H3TeCCl3 (P2_1/c, monoclinic) / rev-vdW-DF2 / average volume per atom 18.5 Å³/atom; vs experimental value: volume = 18.84 Å³/atom (diffraction)
Ti2SnBa3O9 (P4/mmm, tetragonal) / MACE-MPA-0 (machine-learned potential) / average volume per atom 13.6 Å³/atom
Ni2Pt3MnFe2 (Pmmm, orthorhombic) / PBEsol (remark: not the ground state) / average volume per atom 12.9 Å³/atom
Al3Ga3N5P (P3m1, trigonal) / PET-OMat-S (machine-learned potential) / average volume per atom 12.4 Å³/atom
WZnF6 (R-3, rhombohedral) / PET-OMat-S (machine-learned potential) / average volume per atom 14.9 Å³/atom
NbTi3N4 (P4/mmm, tetragonal) / MACE-MPA-0 (machine-learned potential) / average volume per atom 9.9 Å³/atom
Ta6MnCoC8 (C2/m) / MACE-MPA-0 (machine-learned potential) / average volume per atom 10.3 Å³/atom
BC8 germanium, biaxially strained by -2% in the (111) plane / PET-OMat-S (machine-learned potential) / average volume per atom 21.2 Å³/atom; vs experimental value: unstrained Ge (Fd-3m): volume = 22.64 Å³/atom (298 K, diffraction)
WMoO5 (I4mm, tetragonal) / MACE-MPA-0 (machine-learned potential) / average volume per atom 18.9 Å³/atom
Cu3Co3FeNb (P-4m2, tetragonal) / SevenNet-l3i5 (machine-learned potential) / average volume per atom 12.1 Å³/atom
SbTaAs2Cl2 (P3m1, trigonal), 8 GPa / PBE+D3(BJ) / average volume per atom 18.6 Å³/atom
BiCuK2Cl6 (Fm-3m, cubic) / PBEsol / average volume per atom 27.6 Å³/atom
tantala (Ta2O5) (Pmmn, orthorhombic), [010] axis strained uniaxially by -0.75% / PBE / average volume per atom 14.1 Å³/atom; vs experimental value: unstrained Ta2O5 (Pmmm): volume = 12.73 Å³/atom (diffraction)
Hg2Mg2OF6 (Pmmn, orthorhombic) / PBEsol / average volume per atom 12.8 Å³/atom
clinoenstatite (magnesium metasilicate) (P2_1/c, monoclinic) / PET-OMat-S (machine-learned potential) / average volume per atom 10.8 Å³/atom; vs experimental value: volume = 10.46 Å³/atom (diffraction)
TiGa2O5 (C2/c, monoclinic), [010] axis strained uniaxially by -0.8% / PET-MAD-S 1.6 (machine-learned potential) / average volume per atom 10.1 Å³/atom
PbCdTi2 (Imma, orthorhombic) / PBE / average volume per atom 19.8 Å³/atom
simple cubic Bi (Pm-3m) / PBE+D4 / average volume per atom 33.8 Å³/atom; vs experimental value: Bi (R-3m): volume = 35.07 Å³/atom (78 K, diffraction)
Mn3Fe5 (Im-3m) / PBE / average volume per atom 11.1 Å³/atom
Ga9Mn3Nd2 (Cmcm, orthorhombic) / PBE / average volume per atom 17.6 Å³/atom
Cd3SeTe2 (I-4m2, tetragonal), biaxially strained by -1.6% in the (001) plane / PBEsol / average volume per atom 31.8 Å³/atom
MgCd5S5Se (P31m, trigonal) / PBEsol / average volume per atom 24.9 Å³/atom
ordered Mg0.5Zn0.5O (Pm, monoclinic), biaxially strained by +0.5% in the (001) plane / rigid-ion Morse (force field) / average volume per atom 9.4 Å³/atom
HfCoNi2Si4 (Pm), +1% uniaxial strain along [100] / MACE-MPA-0 (machine-learned potential) / average volume per atom 13.2 Å³/atom